First-principles data

HSEsol gives marcasite ruthenium diphosphide a cell volume per atom of 14.0 Å^3/atom. In the lab, RuP2 (Pnnm) shows a volume of 14.42 Å³/atom (diffraction). r2SCAN+DMFT on the frontier bands at 600 K gives trigonal Rb2AgVCl6 (space group P-3m1, #164) (bands: r2scan, kelvin: 600) an instantaneous on-site magnetic moment along a single axis from dynamical mean-field theory applied to the frontier bands of 2 Bohr magnetons. r2SCAN+rVV10 gives tetragonal Ag2CdSiO4 (space group I-4, #82) a calculated lowest direct bandgap of 1.04 eV. r2SCAN predicts that the (111) surface of TaNbTc2 (space group Fm-3m) has a γ_surf of 3.32 J/m^2. r2SCAN predicts that the (110) surface of HfTa3Ga2 (space group Fmm2) has a workfunction of 4.05 eV. the RPA on a second structure type (on r2SCAN's orbitals) gives tetragonal cadmium silicon diphosphide (space group I-42d, #122) a RPA relative energy of the α-NaFeO2-type phase of 316 meV atom⁻¹ and an absolute RPA energy difference from the α-NaFeO2-type structure of 316 meV atom⁻¹. BEEF-vdW against the same structure relaxed again gives zinc-blende magnesium sulphide (compare: structure) a ΔE(BEEF-vdW) vs. the trial's reported lower-lying structure of -9 meV atom⁻¹. r2SCAN+U gives orthorhombic La3VO6 (space group Cmc21, #36) a cell volume per atom of 16.0 Å^3/atom. spin-polarised G0W0 from HSE06 (with r2SCAN+U's spin-orbit coupling added) predicts that tetragonal PtVO4 (space group I41md, #109) has an energy separation between spin-up and spin-down conduction band minima from one-shot GW on HSE06 with spin-orbit interaction of 0.00 eV, a G0W0(HSE06) quasiparticle gap including SOC of 1.86 eV and an energy of the lowest unoccupied d state above the CBM (G0W0 on HSE06, with SOC) of 0.00 eV. the RPA on a reaction (on r2SCAN's orbitals) predicts that tetragonal Cu8Ga (space group I4/mmm, #139) has an energy released on reaction with solid S (RPA) of 1.21 eV per S atom. r2SCAN gives La2RhCu (space group P21/m) a ΔE_f of -0.49 eV per atom. PBEsol gives orthorhombic YMoC2 (space group Pnma, #62) a cell volume per atom of 12.7 Å^3/atom.